With HSE06@PBE, we obtain for a Cl4H2Mg3(100) slab (I4/mmm, #139) (film thickness 3.6 Å) a computed direct band gap of 5.438 eV.

With PBE0, we obtain for Zn3Hg3S4Se2 (P1) (remark: doubtful: it includes the strain energy of another functional's geometry) a mixing energy relative to Hg3S2Se and Zn3S2Se in the Cm structure of 15.88 meV atom⁻¹.

With LDA, we obtain for an AlAs4Ga3(010) slab (Cm, #8) (film thickness 9.9 Å) a γ_surf of 0.74 J/m².

Calculations on a neutral gallium self-interstitial in AsGaInP (R3m, #160) (28-atom supercell, +1.5% in-plane biaxial strain, (0001)-oriented in the ordered crystal's frame, pure-element reservoirs) with MS2 (remark: doubtful: it includes the strain energy of another functional's geometry) yield an E_form of 2.75 eV.

Calculations on a neutral vacant chromium site in AuCrS2 (R-3m, #166) (32 atoms/cell) with LAK (remark: doubtful: the moment doesn't fit the electron count, so bands are partly filled on this k-mesh) yield a computed maximum gap around the Fermi energy of 0.854 eV and a computed E_gap (HOMO-LUMO) of 0.000 eV.

Calculations on a zinc substitutional on indium (site 2 of 3) in a sheet of GaIn5S6 (substitution level 1/15) with PBEsol yield a unit-cell parameter a of 6.589 Å, a z_max − z_min of the atomic positions of 5.107 Å, an average distance from the dopant site to its 4 nearest neighbors of 2.378 Å and a per-atom area change ΔA/A_0 of 0.322 %.

Measurements on W (Im-3m) find a mean surface energy of 2.8 J/m² (solid-vapor surface). With MEAM (force field), we obtain for a tungsten(111) slab (film thickness 12.9 Å) a γ_surf of 4.01 J/m².

Measurements on InP (F-43m) find a volume of 25.03 Å³/atom (diffraction). With PBEsol, we obtain for indium phosphide (P4/nmm, #129) a volume of 21.2 Å^3/atom.

Calculations on K4HgAsP (R3m) with WC yield a CBM effective mass of 0.27 m₀.

Calculations on the (11-20) surface of Mg2Zn2S3Se (P3m1) (5.9 Å film) with optB88-vdW yield a VBM depth below vacuum of 6.08 eV.

With PBEsol, we obtain for a boron substitutional on silicon (site 3 of 3) in CSi3 (Imm2, #44) (substitution level 1/24) a unit-cell parameter a of 3.288 Å, a b-axis length of 11.48 Å, a c-axis lattice parameter of 6.066 Å, an average distance from the dopant site to its 2 nearest neighbors of 1.779 Å and a relative change in volume per atom of -2.756 %.

With r2SCAN+SOC, we obtain for a HfTi3(110) slab (P4/mmm, #123) (film thickness 4.2 Å) a computed E_gap of 0.00 eV.

With PBE+D4, we obtain for a Cu2InLa(110) slab (Fm-3m, #225) (film thickness 4.8 Å) a WF of 2.75 eV.

With PET-OMat-S (machine-learned potential), we obtain for Cd2STe6Zn5 (R3m, #160) an E_f of -0.46 eV per atom.

Calculations on Ga2In4SSe5 (Cm, #8) with PET-MAD-S 1.6+D3(BJ) (machine-learned potential) yield an arithmetic mean of the Voigt and Reuss shear moduli of 17.37 GPa, a Hill-averaged Young's modulus of 43.85 GPa and a VRH Poisson's ratio of 0.262.

With LDA, we obtain for an aluminum substitutional on silicon (site 9 of 9) in GeSi9 (R3m, #160) (substitution level 1/36) (remark: doubtful) a net spin magnetic moment per cell of 0.411 Bohr magnetons and a maximum local spin moment of 0.021 Bohr magnetons.